First-principles data

Formula & Symmetry & System & Theory & Remark & Result & experiment \\
\hline
V$_2$MgSe$_4$ & C2/m & - & rev-vdW-DF2 & - & density of states within about 0.2 eV of the Fermi level 0.563 states/eV per atom & - \\
TiCu$_2$Te$_3$ & Imm2 & - & optPBE-vdW & - & volume 28.3 Å³/atom & TiCu2Te3 (C2/m): volume = 23.34 Å³/atom (diffraction) \\
AlScCu$_2$Se$_4$ & I-42m & biaxially strained by +0.5% in the (001) plane & r2SCAN meta-GGA & - & volume 22.9 Å³/atom & - \\
vacancy-ordered double perovskite HfCs$_2$Cl$_6$ & - & - & r2SCAN meta-GGA & - & highest zone-centre vibration of the computed cell 325.6 cm⁻¹ & - \\
ordered MgSe$_{0.75}$Te$_{0.25}$ & R3m & - & BEEF-vdW & - & elastic Debye temperature 238.6 K & - \\
LuIn2GaN4 & P3m1 & - & PET-MAD-S 1.6 (machine-learned potential) & - & shear modulus (Hill average) 52.02 GPa; Young's modulus (Hill average) 138.9 GPa; elastic constant C11 218.2 GPa; elastic constant C12 102.5 GPa; elastic constant C13 97.53 GPa; elastic constant C33 231.8 GPa & - \\
Hg$_4$Cd$_2$SeS$_5$ & Cm & - & AM05 & - & energy of formation -0.47 eV/atom & - \\
CaCu$_2$GeS$_2$Te$_2$ & Fmm2 & - & DFT-LDA & doubtful & hole mass (harmonic mean over directions) 0.375 m_e & - \\
GaAg$_2$Sr & R-3m & -0.8% [1-100] uniaxial strain & HSE06 hybrid DFT & without LO-TO splitting & top optical phonon 171 cm-1 & - \\
CrTi$_2$ & Cmcm & +2.4% [010] uniaxial strain & r2SCAN meta-GGA & - & volume 15.2 Å³/atom & - \\
VTiS$_4$ & P2/m & - & AM05+SOC & - & calculated band gap 0.00 eV & - \\
CuPdTi$_6$ & Pm-3 & - & optPBE-vdW & - & density of states within about 0.2 eV of the Fermi level 1.391 states/eV per atom & - \\